Pd₂GeSi [Pmn2₁], -0.75% biaxial strain in the (001) plane | DFT (LDA) | volume: 14.8 A^3/atom
ZrSi₂O₆ [C222], on the lattice of GeSi2O6 | DFT-PBEsol | conduction-band effective mass: 0.75 mₑ
HgCdO₂ [P3m1] | PET-OMat-S (machine-learned potential) | volume: 17.9 A^3/atom [observed: HgCdO2 (C2/m): volume 15.04 Å³/atom (diffraction)]
ReWO₆, 2D sheet | DFT-r2SCAN (remark: doubtful) | work function φ: 5.96 eV
alpha-quartz germanium dioxide | DFT-PBE | theoretical density: 4.031 g/cm^3 | mean nearest-neighbour distance: 1.766 angstrom | unit cell dimension a: 5.088 angstrom | c: 5.766 angstrom | mean distance d_avg of the 4 nearest atoms from the Ge site: 1.768 angstrom [observed: density 4.228 g/cm³ (α-quartz type, 298 K), a = 4.972, c = 5.684 Å (trigonal, C8 type)]
Mn₂K₂RbF₇ [I4/mmm] | DFT-PBE (remark: not the ground state) | unit cell dimension a: 4.279 angstrom | c: 21.91 angstrom | theoretical density: 3.365 g/cm^3 | mean nearest-neighbour distance: 2.280 angstrom | smallest first-neighbour distance of potassium: 2.616 angstrom | d_max from K to its first coordination shell: 3.032 angstrom
VHfO₄ [Cmmm] | CHGNet 0.3.0 (machine-learned potential) | volume: 11.5 A^3/atom
Ga₃In₂PSb₄ [R3m], -2% biaxial strain in the (10-10) plane | WC | E(ε) − E(0): 7.165 meV atom⁻¹ | mean in-plane stress (negative in compression): -1.969 GPa
ReMoSe₄, 2D sheet, -0.5% biaxial strain in its plane | DFT-PBEsol | work function φ: 4.32 eV
Ti2S3Se, sheet, on the lattice of Hf2S3Se | DFT-HSE06 | calculated min. direct gap: 1.392 eV
Al₂NP [P3m1], -2% biaxial strain in the (0001) plane | DFT-PBEsol (remark: without LO-TO splitting) | maximum zone-center phonon frequency (no LO-TO splitting): 645 cm^-1
A15 Nb₃Sb, -0.8% biaxial strain in the (001) plane | DFT-PBEsol | theoretical density: 9.368 g/cm^3 | mean nearest-neighbour distance: 2.679 angstrom | smallest first-neighbour distance of niobium: 2.589 angstrom | d_max from Nb to its first coordination shell: 3.213 angstrom | perpendicular strain ε⊥ along the (001) normal: 0.576 % [observed: unstrained Nb3Sb (β-W, Pm-3n): density 8.83 g/cm³]